| formula | space group | case | method | remark | result | experiment |
|---|---|---|---|---|---|---|
| La4Cu4O4SSe3 | P4mm, No. 99 | +0.8% uniaxial strain along [110] | r2SCAN meta-GGA | - | mean electron effective mass 0.56 m_e | - |
| CoNiAgAl3 | I4/mmm, No. 139 | I4/mmm order with 80% unlike pairs | HSE06 hybrid DFT | doubtful: it includes the strain energy of another functional's geometry | energy relative to the I4/mmm order with 100% unlike pairs -9.640 meV/atom | - |
| YCu2Bi2Te2O4 | I4/mmm, No. 139 | - | r²SCAN+D3(BJ) | - | formation energy -1.53 eV/atom | - |
| WMoS2Se2 | P-6m2 | - | GFN1-xTB (tight binding) | doubtful: it relaxed to a cell whose proportions differ from the given one's by over 8% | lowest optical phonon at the zone centre (negative if imaginary) 24.48 cm⁻¹ | - |
| Ru4Rh2NiAl7 | C2/m | - | PET-OMat-S (machine-learned potential) | without LO-TO splitting | highest zone-center phonon frequency 362 cm-1 | - |
| CrFe5Cu2 | I4/mmm, No. 139 | - | DFT (PBEsol) | doubtful; without LO-TO splitting | highest zone-center phonon frequency 283 cm-1 | - |
| In2AsSb | Pmn2_1, No. 31 | - | mBEEF | - | computed band gap 0.00 eV | InAs0.50Sb0.50 (alloy, zinc blende, F-43m): band gap 0.11 eV (film, 5 K, magneto-infrared transmission) |
| C6H3Cl3 | C2/c, No. 15 | at 4 GPa | LDA (VWN) | - | computed band gap 2.98 eV | - |
| Mg3Se2Te | P3m1, No. 156 | - | HSE06 hybrid DFT | - | computed smallest direct gap 2.491 eV; hole mass (harmonic mean over directions) 0.487 m_e | - |
| TaNi7 | P-6m2, No. 187 | - | r2SCAN meta-GGA | - | formation energy -0.09 eV/atom | - |
| Li2ZnBr2I2 | P1, No. 1 | - | DFT (PBEsol) | - | lowest optical phonon at the zone centre (negative if imaginary) 44.72 cm⁻¹; mean electronic relative permittivity 3.550; long-wavelength refractive index (mean over directions) 1.884 | - |
| NbMo3Se6Te2 | P3m1, No. 156 | at 2 GPa | r²SCAN+D3(BJ) | - | lattice constant a 3.370 Å; lattice constant c 25.74 Å; density 7.279 g/cm³; mean distance to the nearest neighbour 2.569 Å; shortest distance from Nb to its first shell of neighbours 2.553 Å; longest distance from Nb to its first shell of neighbours 2.759 Å | - |
| Ge3SeTe2 | P3m1, No. 156 | - | r²SCAN+rVV10 | - | mean electron effective mass 0.22 m_e | - |
| Ti4PtGa | I422, No. 97 | on the lattice of Zr4PtGa | r2SCAN meta-GGA | - | mean distance to the nearest neighbour 2.810 Å; mean distance from the Ti site to its 15 nearest neighbours 3.262 Å | - |
| Cs2SiH6 | Fm-3m | -2% uniaxial strain along [001] | DFT-LDA | - | mean electron effective mass 0.41 m_e | - |
| YbMnSb2 | P4/nmm, No. 129 | spins parallel | rVV10+SOC | 4f moments left out | density of states within about 0.4 eV of the Fermi level 0.743 states/eV per atom; largest spin moment on one atom 2.987 μB; largest orbital moment on one atom, in size 0.052 μB | YbMnSb2 (orthorhombic Pnma): ordered moment 3.17 μB (single crystal, for Mn, single-crystal neutron diffraction) |